Simulation summary

Measurements on Cs2SiP2 (Ibam) find a volume of 32.66 Å³/atom (diffraction). Calculations on Cs2SiP2 (Ibam, no. 72) with PBEsol yield a V/N of 31.9 Å3/atom.

With GFN1-xTB (tight binding), we obtain for B2NP (Pmm2, no. 25) a m_e* of 0.55 m_0.

Calculations on Ti9V4Si (P63/mmc) with PBE yield a max. atomic spin moment m_s of 0.000 μ_B.

In the lab, unstrained CdTe (F-43m) shows a highest zone-centre phonon of 141 cm⁻¹ (Raman scattering). Calculations on zinc-blende CdTe (F-43m) (-2.4% biaxial strain in the (001) plane) with PET-OMAD-S (machine-learned potential) (remark: without LO-TO splitting) yield an ω_max(Γ) of 151 cm⁻¹.

With PBEsol, we obtain for InAlSb2 (P3m1) a V/N of 31.8 Å3/atom.

With PET-OMAD-S (machine-learned potential), we obtain for ReO3-type WO3 (biaxial ε_∥ = +1%, (001) plane) a lowest q = 0 optical phonon frequency ν_opt (minus sign if imaginary) of -245.7 cm⁻¹.

Calculations on Ba3RhVO7 (I4mm, no. 107) with r2SCAN yield a net magnetization of 0.03 μB/atom.

Calculations on Mg2AsI (R3m, no. 160) (at p = 2 GPa) with PET-OMAD-S (machine-learned potential) yield a lowest q = 0 optical phonon frequency ν_opt (minus sign if imaginary) of 37.23 cm⁻¹.

Calculations on CuZn2O3 (P3m1, no. 156) with AM05 yield a N(E) within ~0.4 eV of E_F of 0.445 states/eV per atom.

With PBEsol, we obtain for CdZnSnGeO6 (R3, no. 146) (+3.6% shear deformation between [0001] and [1-100]) a mean nearest-neighbour distance of 1.971 Å, a min. O–1NN distance of 1.912 Å and a longest O–X distance (X = first-shell neighbor) of 2.371 Å.

Calculations on LaYSc2O6 (R32, no. 155) with HSE06 yield a theoretical smallest direct gap of 5.637 eV.

Calculations on SnSiC2 (P-4m2, no. 115) (biaxial ε_∥ = -1%, (100) plane) with LDA yield a V/N of 12.4 Å3/atom.